Calculated properties

With DFT-PBEsol, we obtain for dilithium oxide (Li2O) (space group Fm-3m, no. 225) a calculated lowest direct bandgap of 5.121 eV.
With rigid-ion Morse (force field), we obtain for the (010) Zn2MgO3 surface (space group Imm2, no. 44) (14.5 Å film) an E_surf of 1.28 J m-2.
With DFT-PBE, we obtain for a neutral In-on-Ga antisite (site 2 of 2) in InGa2As3 (space group P3m1) (24-atom cell) a calculated highest occupied to lowest unoccupied eigenvalue gap of 0.000 eV.
With optB88-vdW, we obtain for the (010) AlSc3N4 surface (space group C2/m, no. 12) (7.7 Å film) an ionization potential (IP) of 3.39 eV.
Calculations on Fe substituting for Co (next to 6 Si and 2 Zr) in Zr3Co2Ni2Si5 (space group Pmm2) (1 in 4) with DFT (r2SCAN) (remark: doubtful: the average over energy may be far from the value at the Fermi level itself, and can even change the other way) yield a density of states within about 0.4 eV of the Fermi energy of 0.342 states/eV per atom.
Calculations on a neutral missing selenium atom (site 3 of 5) in GaIn5Se5S (space group P3m1, no. 156) (36-atom cell) with PBE+D3(BJ) yield a mean radial shift ⟨Δr⟩ of the defect's first neighbours (negative if inward) of -0.364 Å and a maximum atomic displacement in the host lattice of 0.368 Å.
With DFT-PBE, we obtain for Sn3SiO8 (space group R-3, no. 148) a lattice parameter a of 6.977 Å and a cell length c of 8.916 Å.
Calculations on a neutral Sc vacancy (site 2 of 2) in Sc3InN4 (space group Pmmm) (32-atom cell) with DFT (LDA) (remark: doubtful: the moment doesn't fit the electron count, so bands are partly filled on this k-mesh) yield a M_tot per cell of 0.515 μ_B and a maximum site-projected spin moment of 0.048 μ_B.
Calculations on the (10-10) surface of VMoN2 (space group P-3m1) (4.8 Å film) with DFT (r2SCAN) yield a density of states within about 0.2 eV of the Fermi energy of 0.503 states/eV per atom.
With SevenNet-l3i5 (machine-learned potential), we obtain for gold substituting for platinum in Al2PtRu (space group Fm-3m, no. 225) (1 in 8) a substitution energy E_sub of 1.59 eV.
Calculations on elemental gallium (Ga) (space group Cmce, no. 64) with DFT-PBEsol (remark: doubtful) yield a cell length b of 7.640 Å and a cell length c of 4.520 Å. As measured, it has a = 4.521, b = 7.662, c = 4.527 Å (293 K, on the paper's own axes).
With DFT (LDA), we obtain for β-CuPd (remark: doubtful: it includes the strain energy of another functional's geometry) a formation enthalpy of -0.10 eV atom⁻¹. Measurements on CuPd (Pm-3m) find a formation enthalpy of -25.3 kJ/mol.
Calculations on Si substituting for Al (site 6 of 7) in Al7As4Sb3 (space group R3m) (1 in 21) with DFT-PBEsol (remark: doubtful) yield a M_tot per cell of 0.375 μ_B and a maximum site-projected spin moment of 0.048 μ_B.
Calculations on Sn4PbTe5 (space group I4/mmm, no. 139) with DFT-PBE yield a lattice parameter a of 4.549 Å, a cell length c of 32.18 Å, a ρ of 6.584 g/cc, a mean nearest-neighbour distance of 3.190 Å and a minimum atomic pair distance r_min of 3.176 Å.
Calculations on NbVO4 (space group Imm2, no. 44) with DFT-PBE yield a formation enthalpy of -2.49 eV atom⁻¹.
With r²SCAN+rVV10, we obtain for a 2D sheet of GaIn3Te4 (space group Pm, no. 6) (1 layer) a calculated band-gap energy of 1.70 eV.